PbC2O4 (P-1), sheet, 2 layers by HSE06@PBE → electron affinity 2.32 eV
Sn2GeSeTe2 (P3m1) by TPSS → hole conductivity effective mass (directional harmonic mean) 0.298 mₑ
Cu2Sb (P4/nmm), Ag replacing Cu (12-fold site), under -1.5% of biaxial strain in the (001) plane, 1 in 16 by r2SCAN+rVV10 (remark: doubtful: it includes the strain energy of another functional's geometry) → substitution energy E_sub 0.53 eV
MnNiCl2Br2 (C2/m), sheet, 1 layer by r2SCAN+rVV10 → largest atomic spin magnetic moment 4.438 μ_B
ω-Ti (0001) surface, 12.1 Å film by GGA-PBE → D(E) averaged from about 0.2 eV below to about 0.2 eV above E_F 0.971 states/eV per atom
VNbO4 (Imm2), F replacing O (next to 1 Nb and 2 V), 25% F by vdW-DF-cx → net spin magnetisation per cell 2.897 μ_B, largest atomic spin magnetic moment 2.288 μ_B
Ba2TaSnO6 (P4/mmm), neutral Ta-on-Sn antisite defect, 40-atom cell by GGA-PBEsol → D(E) averaged from about 0.4 eV below to about 0.4 eV above E_F 0.172 states/eV per atom
AlCl3 (C2/m), neutral O interstitial defect, under -1.5% of biaxial strain in the (001) plane, 32-atom cell, Al-rich by r2SCAN+D4 (remark: doubtful: it includes the strain energy of another functional's geometry) → E_f -0.02 eV
NbWTi2O8 (Pm) by LDA → D(E) averaged from about 0.4 eV below to about 0.4 eV above E_F 0.424 states/eV per atom
rutile-type NiF2, Fe replacing Ni, 1 in 8 by GGA-PBEsol (remark: doubtful: the moment doesn't fit the electron count, so bands are partly filled on this k-mesh) → net spin magnetisation per cell 2.145 μ_B, largest atomic spin magnetic moment 3.695 μ_B
PtAu (P-6m2), Cu replacing Au, 1 in 18 by GGA-PBEsol → lattice parameter a 2.772 Å, lattice parameter c 4.768 Å, ⟨d_NN⟩ (dopant site, 12-fold coordination) 2.783 Å, relative change in volume per atom -0.869 %
BAlN2 (1 0 0) surface (Pmn21), 4.2 Å film by PBE0@PBE → electron affinity 2.24 eV
ferroelectric LiNbO3 (R3c), (11-20) surface, 5.2 Å film by SevenNet-0 (machine-learned potential) → E_surf 0.76 J m-2
Ca4SeS3 (Pm-3m) by GGA-PBEsol → Hill-averaged shear modulus G_H 40.10 GPa, VRH-averaged elastic modulus E 98.08 GPa, energy relative to the composition-weighted average of CaS and CaSe in their Fm-3m forms 12.57 meV/atom, polycrystalline Poisson's ratio ν (Hill average) 0.223, aggregate compressional wave velocity V_P 6.103 km/s, polycrystalline transverse sound velocity 3.644 km/s
KCl (1 1 0) surface, 11.0 Å film by PET-OMat-S+D3(BJ) (machine-learned potential) → E_surf 0.37 J m-2 [measured: KCl (Fm-3m): surface energy = 0.11 J/m² (298 K)]
spinel ZnCr2S4 by GGA-PBE (remark: doubtful: the gap is so narrow that the bands may be crossed or inverted) → calculated E_gap 0.13 eV
CsKRb2I2Br2 (I-4m2) by vdW-DF → energy relative to the composition-weighted average of CsRb3I2Br2 and CsK3I2Br2 in their I4/mmm forms 3.421 meV/atom
SnSi5 (I-4m2), Bi replacing Sn, 1 in 5 by r²SCAN (remark: doubtful: it includes the strain energy of another functional's geometry) → substitution energy E_sub 1.20 eV
AgCuAl2 (P4mm) by PET-OMat-S (machine-learned potential) → average volume per atom 15.3 A^3/atom
Mg3S2Se (P3m1), Te replacing S (site 2 of 2), 1 in 8 by GGA-PBE (remark: doubtful: it includes the strain energy of another functional's geometry) → substitution energy E_sub 1.36 eV
HgZnS2 (P3m1), Se replacing S (site 2 of 6), 1 in 18 by HSE06@PBE → calculated max. energy gap near E_F 0.968 eV, calculated HOMO-LUMO gap 0.968 eV
Sn2SiGeO8 (Pmmm) by GGA-PBEsol → polycrystalline transverse sound velocity 4.143 km/s, elastic Debye temperature θ_D 628.2 K
Cd2P3 (C2/m) by GGA-PBEsol → average volume per atom 20.6 A^3/atom
wurtzite CdSe (10-10) surface (P63mc), 3.8 Å film by LDA → calculated E_gap 1.76 eV [measured: bulk CdSe (P63mc): band gap = 1.74 eV (300 K)]
Mo2AsP (Pmc21) by LDA → D(E) averaged from about 0.2 eV below to about 0.2 eV above E_F 0.595 states/eV per atom
rock-salt ZrN (0 0 1) surface (Fm-3m), 13.7 Å film by GGA-PBEsol → E_surf 1.60 J m-2
Al3NPSb (0 1 0) surface (Cm), 5.4 Å film by GGA-PBEsol → calculated E_gap 0.31 eV
γ-GaSe, sheet, 3 layers by HSE06@PBE → calculated E_gap 1.95 eV [measured: GaSe (R3m): band gap = 2.3 eV (film, doped, 3 layers, 77 K, Scanning tunnelling spectroscopy)]
Bi5SbSeTe8, neutral Bi-on-Te antisite defect (site 2 of 8) in a sheet, 30-atom cell, from the pure elements by GGA-PBEsol → E_f 1.04 eV
TiSiC2 (P63mc) by PET-OMAD-S (machine-learned potential) → single-crystal elastic constant C44 49.78 GPa, polycrystalline Poisson's ratio ν (Hill average) 0.309, aggregate compressional wave velocity V_P 8.926 km/s, polycrystalline transverse sound velocity 4.692 km/s, elastic Debye temperature θ_D 689.5 K
In2GaAl2Sb5 (Imm2) by SCAN → calculated max. energy gap near E_F 0.302 eV, calculated HOMO-LUMO gap 0.302 eV
Cu by r²SCAN → D(E) averaged from about 0.4 eV below to about 0.4 eV above E_F 0.312 states/eV per atom